Crystal  Symmetry  System  Method  Remark  Result  observed
rock-salt CaO  Fm-3m  (001) surface, 14.2 Å film  HSE06@PBE  -  ionization potential (IP) 5.30 eV  -
Y3Au2  -  thin film exposing the (100) face, ca. 8 Å thick, outermost gold exchanged for copper  GGA-PBEsol  -  density of states within about 0.2 eV of the Fermi energy 1.278 states/eV per atom  -
alpha-GeSe  -  -  HSE06@PBE  -  calculated band gap E_g 1.11 eV  band gap = 1.08 eV (powder, optical reflectance)
CdZnSe2  P3m1  (11-20) surface, 4.1 Å film  LDA  -  electron affinity 3.59 eV  -
Ge2BiSb3Te8  Cm  -  SevenNet-0 (machine-learned potential)  doubtful: it includes the strain energy of another functional's geometry  E_form -0.16 eV per atom  -
thortveitite-type Mg2As2O7  -  -  SevenNet-0 (machine-learned potential)  -  E_form -1.88 eV per atom  -
HfTiN  Cmmm  (010) facet, 11.2 Å thick film  r2SCAN+rVV10  doubtful: it includes the strain energy of another functional's geometry  E_surf 3.09 J m⁻²  -
Rh3Co2Ni  R32  -  LDA (VWN)  -  calculated band gap E_g 0.00 eV  -